Computed values

Task: estimate the r2SCAN+rVV10 result for Rb2NaYI6 in Fm-3m.
Answer: mean atomic volume 43.9 Å^3/atom

Q: What does r2SCAN give for orthorhombic RbBeF<sub>3</sub> in Cmc2<sub>1</sub>, no. 36?
A: The mean atomic volume is 16.1 Å^3/atom.

Task: estimate the r2SCAN result for orthorhombic CaAlSi in Cmcm, no. 63.
Answer: mean atomic volume 20.8 Å^3/atom

Task: estimate the HSE06 result for AgBiP2S6 in C2.
Answer: mean atomic volume 26.4 Å^3/atom
In experiments on AgBiP2S6 (P-1), the volume is 21.67 Å³/atom (293 K, diffraction).